DFT results

## CsCl-type ScPt
RPBE results
lattice constant a: 3.331 Å
measured: a = 3.268 Å

## ilmenite FeTiO3 (space group R-3)
BEEF-vdW results
spin moment of Fe: 3.37 μB
measured: ordered moment 4 μB (for Fe, approximate, neutron diffraction)

## LaV2Al20 (space group Fd-3m)
r2SCAN+D4 results
volume: 16.4 Å³/atom
measured: volume 16.99 Å³/atom (diffraction)

## AuI (space group P4_2/ncm)
HSE06, corrected for spin-orbit coupling results
formation energy: -0.10 eV/atom
measured: formation enthalpy 0.2 kcal/mol (298 K)